Simulation summary

crystal  space group  case  method  result  lab value
PtGeSe2Te2  P-1  -  rVV10  compression modulus 50 GPa  -
SrLuCuS3  Cmcm  -  DFT (r2SCAN)  enthalpy of formation -1.93 eV per atom  -
WTeO6  R-3  -  DFT (r2SCAN)  mass per unit volume 6.954 g cm⁻³; average nearest-neighbour interatomic distance 1.899 Å; cell length a 5.070 Å; c 13.11 Å; W-site bond length averaged over the 6 nearest neighbours 1.899 Å  -
AuLaO2  R-3m  -  DSH  computed minimum direct band gap 4.991 eV  -
Ba2HfTiRh2Sb4  C222  -  hybrid DFT (HSE06)  computed E_gap 0.00 eV  -
Mg3MnO4  Pm-3m  -  r²SCANh  atomic volume 9.7 Å^3/atom  -
ordered GaAs0.5Sb0.5  Pmm2  keeping the Al2AsSb lattice  M06-SX  computed E_gap 0.54 eV  unstrained GaAs0.5Sb0.5 (alloy, F-43m): band gap 0.81 eV
SrPbF6  R-3m  -  LDA+U  atomic volume 13.6 Å^3/atom  SrPbF6 (P42/mmc): volume 15.20 Å³/atom (diffraction)